Within DFT (PBEsol), a film, in (0001) orientation, of Y (with a thickness of about 11 Å) is found to have an electron work function of 3.32 eV.
Within PBE+D3(BJ), substitutional P on the Ge site (next to 1 Ge and 3 Sn) in ordered Sn$_{0.25}$Ge$_{0.75}$ (P3m1) (1 in every 27 substituted) is found to have a DOS within ~0.4 eV of E$_F$ of 0.147 states/eV per atom.
ordered Sn$_{0.5}$Ge$_{0.5}$Se$_{0.5}$Te$_{0.5}$ (R3m) was studied in PET-OMAD-S (machine-learned potential), where its Voigt–Reuss–Hill shear modulus equals 24.05 GPa, its Hill-averaged Young's modulus equals 59.97 GPa, its C$_{11}$ equals 79.17 GPa, its C$_{12}$ equals 22.03 GPa, its C$_{13}$ equals 26.83 GPa and its C$_{33}$ equals 51.41 GPa.
ordered GeS$_{0.5}$Se$_{0.25}$Te$_{0.25}$ (Cm) was studied in HSE06@PBE, where its computed smallest direct gap equals 1.282 eV.
AlBN$_2$ (Cm) was studied in SevenNet-l3i5 (machine-learned potential), where its formation energy equals -1.06 eV per atom.
Within DFT-LDA, InGa3Sb4 (P-43m) is found to have an incompressibility of 53 GPa.
Within PET-OMAD-S (machine-learned potential), InGa2AlAs3N (Cm) is found to have a formation energy of -0.27 eV per atom.
The (001) surface of CoPd (C2/m) (13.1 Å film) was studied in DFT (r2SCAN), where its DOS within ~0.2 eV of E$_F$ equals 0.793 states/eV per atom, its spin polarisation in the vicinity of the Fermi level equals -71.06 % and its maximum local spin moment equals 2.162 μB.
The (110) surface of AsPdSe (P2$_1$3) (d$_{slab}$ = 8.6 Å) was studied in DFT (PBEsol), where its γ$_{surf}$ equals 0.88 J/m².
The (111) surface of antifluorite K$_2$S (d$_{slab}$ = 8.6 Å) was studied in PW91, where its conduction band minimum below the vacuum level equals 1.29 eV.
Within rigid-ion Morse (force field), tetragonal O$_3$SrTi (remark: doubtful) is found to have a cell volume per atom of 12.1 Å³ per atom. In experiments on it, the volume is 11.84 Å³/atom (diffraction).
Within DFT (r2SCAN), the (11-20) surface of InScZnO4 (R3m) (8.5 Å film) is found to have a conduction band minimum below the vacuum level of 3.17 eV.
Within WC, the (010) surface of Ba$_2$Sn (Pnma) (d$_{slab}$ = 11.1 Å) (remark: doubtful: it includes the strain energy of another functional's geometry) is found to have a γ$_{surf}$ of 0.48 J/m².
The neutral H interstitial in GaInO$_3$ (R32) (supercell of 40 atoms) was studied in DFT (PBE), where its computed width of the largest electronic gap close to E$_F$ equals 1.321 eV and its computed electronic gap between occupied and empty levels equals 0.000 eV. Experiment gives undoped GaInO3 (β-Ga2O3 type, C2/m) a band gap of 3.3 eV (approximate).
The (100) surface of AlAs$_2$Ga$_2$P (Imm2) (d$_{slab}$ = 4.0 Å) was studied in HSE06@PBE, where its valence band maximum below the vacuum level equals 5.91 eV.
Within DFT (PBEsol), CSSiZn (R3m) is found to have a C$_{13}$ of 64.45 GPa, a C$_{33}$ of 313.9 GPa, a C$_{44}$ of 65.78 GPa, a VRH Poisson's ratio of 0.245, a longitudinal acoustic velocity (polycrystalline average) of 7.789 km s⁻¹ and an aggregate shear-wave velocity V$_S$ of 4.526 km s⁻¹.
Substitutional Ti on the Ga site in Cs$_2$F$_2$GaH$_4$Li (C2/m) (1 in every 4 substituted) was studied in DFT (PBE), where its total magnetic moment per cell equals 1 μB and its maximum local spin moment equals 0.687 μB.
Within PBE+D3(BJ), BGaNP (P-6m2) is found to have a computed width of the largest electronic gap close to E$_F$ of 0.254 eV and a computed electronic gap between occupied and empty levels of 0.254 eV.
Within GFN1-xTB (tight binding), ordered In$_{0.25}$Ga$_{0.5}$Al$_{0.25}$P (Amm2) is found to have a cell volume per atom of 22.9 Å³ per atom.
Within DFT-LDA, ordered Si$_6$Sn$_{0.5}$Ge$_{0.5}$C$_5$ (Amm2) is found to have a DOS within ~0.4 eV of E$_F$ of 0.069 states/eV per atom.
MgCdHgTe3 (P3m1) was studied in DFT (PBEsol), where its a-axis length equals 4.583 Å and its c-axis lattice parameter equals 22.45 Å.
A 2D slab of 2H-Te$_2$W (1 ML) was studied in HSE06@PBE, where its computed bandgap energy equals 1.51 eV. In experiments on Te2W (1T', 6-layer polytype), the band gap is 0.06 eV (quantum spin Hall monolayer on bilayer graphene/6H-SiC, scanning tunneling spectroscopy).
The (10-10) surface of wurtzite AlN (P63mc) (8.1 Å film) was studied in HSE06@PBE, where its conduction band minimum below the vacuum level equals 2.78 eV. Measurements on AlN (P63mc) find an electron affinity of 1.9 eV.
ordered SrZr$_{0.5}$Ti$_{0.5}$O$_3$ (I4/m) was studied in r²SCAN+D3(BJ)-ATM, where its computed width of the largest electronic gap close to E$_F$ equals 3.109 eV and its computed electronic gap between occupied and empty levels equals 3.109 eV.